DFT results

* HfTa2TiO8 (space group P2/m), P = 7.5 GPa: r2SCAN+rVV10 density of states N(E) averaged over approximately EF ± 0.4 eV 0.329 states/eV per atom, spin polarization P close to the Fermi level 67.66 %, largest local spin magnetic moment μ_spin 0.879 Bohr magnetons
* Ti12Cu3Ni (space group I4/mmm): TASK density of states N(E) averaged over approximately EF ± 0.4 eV 0.934 states/eV per atom
* MoWTl2O8 (space group Pmmm): PBEsol density of states N(E) averaged over approximately EF ± 0.4 eV 0.290 states/eV per atom, total energy with respect to the Immm-ordered phase 8.004 meV atom⁻¹
* Al3SbAs2 (space group P-3m1), P3m1 order with 33% unlike pairs: LDA density of states N(E) averaged over approximately EF ± 0.4 eV 0.332 states/eV per atom
* Y4Au4SiGe3 (space group Cm), ε_biax = +1.2% in the (010) plane: PBEsol density of states N(E) averaged over approximately EF ± 0.4 eV 0.389 states/eV per atom, energy relative to the unstrained structure 2.814 meV atom⁻¹, mean in-plane stress (negative in compression) 1.830 GPa
* Ti2SeS (space group P-3m1): r2SCAN density of states N(E) averaged over approximately EF ± 0.4 eV 0.662 states/eV per atom
* Ta3Au3Zn3Al2Ga (space group P-1): HSE06 density of states N(E) averaged over approximately EF ± 0.4 eV 0.325 states/eV per atom
* SnIn2Se4 (space group R-3m), R-3m atomic arrangement with 40% mixed pairs: r2SCAN+rVV10 density of states N(E) averaged over approximately EF ± 0.4 eV 0.108 states/eV per atom
* Ge5Si7C4 (space group Pm), P = 10 GPa: PBEsol density of states N(E) averaged over approximately EF ± 0.4 eV 0.121 states/eV per atom
* Sr3Nb2TiO9 (space group P-3m1): GAM density of states N(E) averaged over approximately EF ± 0.4 eV 0.256 states/eV per atom
* Sr2PdGa3 (space group P6_3/mmc): BEEF-vdW density of states N(E) averaged over approximately EF ± 0.4 eV 0.485 states/eV per atom, structural energy difference relative to the P-6m2 form 43.30 meV atom⁻¹
* TiIrSi (space group Pnma), at 15 GPa: LDA density of states N(E) averaged over approximately EF ± 0.4 eV 0.621 states/eV per atom
* TiHf2NbO8 (space group Cm), uniaxial [001] strain of -1.2%: PBEsol (remark: doubtful: the average over energy may be far from the value at the Fermi level itself, and can even change the other way) density of states N(E) averaged over approximately EF ± 0.4 eV 0.579 states/eV per atom
* YW4Cu3O12 (space group Im-3): optB88-vdW density of states N(E) averaged over approximately EF ± 0.4 eV 0.478 states/eV per atom
* ZrIrAs (space group P4_2/mmc): r2SCAN+SOC density of states N(E) averaged over approximately EF ± 0.4 eV 0.585 states/eV per atom
* AgYPo2 (space group P4/mmm): LDA density of states N(E) averaged over approximately EF ± 0.4 eV 0.341 states/eV per atom
* Sc5Ge3 (space group P63/mcm), +2.4% uniaxial strain along [1-100]: HSE06 density of states N(E) averaged over approximately EF ± 0.4 eV 0.428 states/eV per atom, energy relative to the unstrained structure 6.906 meV atom⁻¹, longitudinal stress in uniaxial tension (+) or compression (−) 4.497 GPa
* Ti2Rh2Co2ZnAl (space group Pmmm): r2SCAN density of states N(E) averaged over approximately EF ± 0.4 eV 0.573 states/eV per atom, total energy with respect to the P-4m2-ordered phase 5.106 meV atom⁻¹
* Fe3Si4 (space group C2/m), non-spin-polarized: r2SCAN density of states N(E) averaged over approximately EF ± 0.4 eV 0.803 states/eV per atom
* Yb4SiSe3 (space group Cmmm): PBEsol (remark: doubtful: the average over energy may be far from the value at the Fermi level itself, and can even change the other way) density of states N(E) averaged over approximately EF ± 0.4 eV 5.797 states/eV per atom
* Sn7Si2C3 (space group P3m1), at 2 GPa: PBEsol density of states N(E) averaged over approximately EF ± 0.4 eV 0.387 states/eV per atom
* Hf3TiTe8 (space group C2/m): rev-vdW-DF2 density of states N(E) averaged over approximately EF ± 0.4 eV 0.378 states/eV per atom
* Zr3NbMg2C2 (space group P-3m1), P3m1 atomic arrangement with 0% mixed pairs: HSE03 density of states N(E) averaged over approximately EF ± 0.4 eV 0.560 states/eV per atom
* NiPt (space group P2/m), uniaxial [001] strain of +1%: r2SCAN density of states N(E) averaged over approximately EF ± 0.4 eV 0.959 states/eV per atom, spin polarization P close to the Fermi level -52.66 %, largest local spin magnetic moment μ_spin 0.926 Bohr magnetons [observed: unstrained Ni0.5Pt0.5 (alloy, Fm-3m): ordered moment = 0.28 μB (for Ni, magnetic diffuse neutron scattering)]
* CeY3Rh4P4 (space group C2), ε_biax = -1% in the (001) plane: HSE06 (remark: doubtful: the average over energy may be far from the value at the Fermi level itself, and can even change the other way) density of states N(E) averaged over approximately EF ± 0.4 eV 0.447 states/eV per atom
* Eu2AuZn2Sb3 (space group P6_3/mmc), P = 0.5 GPa: HSE06 density of states N(E) averaged over approximately EF ± 0.4 eV 0.076 states/eV per atom, spin polarization P close to the Fermi level 39.14 %, largest local spin magnetic moment μ_spin 6.712 Bohr magnetons
* Co5CuTi6 (space group Cmmm), +2% (100) biaxial strain, out-of-plane dimension fixed: PBEsol density of states N(E) averaged over approximately EF ± 0.4 eV 1.142 states/eV per atom, spin polarization P close to the Fermi level 11.69 %, largest local spin magnetic moment μ_spin 0.822 Bohr magnetons, energy relative to the unstrained structure 12.17 meV atom⁻¹, mean in-plane stress (negative in compression) 7.309 GPa
* BaVNiAs2 (space group I-4m2), parallel spin alignment: SOGGA density of states N(E) averaged over approximately EF ± 0.4 eV 0.584 states/eV per atom, spin polarization P close to the Fermi level 39.16 %, largest local spin magnetic moment μ_spin 1.102 Bohr magnetons
* MgCo2O3 (space group C2/m): PBEsol density of states N(E) averaged over approximately EF ± 0.4 eV 0.831 states/eV per atom, spin polarization P close to the Fermi level -81.32 %, largest local spin magnetic moment μ_spin 2.576 Bohr magnetons
* MgAgZn2Te4 (space group Ama2): r2SCAN density of states N(E) averaged over approximately EF ± 0.4 eV 0.393 states/eV per atom, Voigt–Reuss–Hill shear modulus 12.29 GPa, Young's modulus (Voigt–Reuss–Hill average) 33.78 GPa, ν_VRH 0.374, longitudinal acoustic velocity (polycrystalline average) 3.404 km s⁻¹, speed of sound (shear waves, polycrystal) 1.528 km s⁻¹
* PuIn2 (space group Cmmm), ε_biax = +1.5% in the (100) plane: PBEsol+SOC (remark: not the ground state) density of states N(E) averaged over approximately EF ± 0.4 eV 1.958 states/eV per atom, largest local spin magnetic moment μ_spin 4.770 Bohr magnetons, maximum absolute m_orb over all atomic sites 2.377 Bohr magnetons
* W2Mo2NbCrC6 (space group Cm): HISS density of states N(E) averaged over approximately EF ± 0.4 eV 0.221 states/eV per atom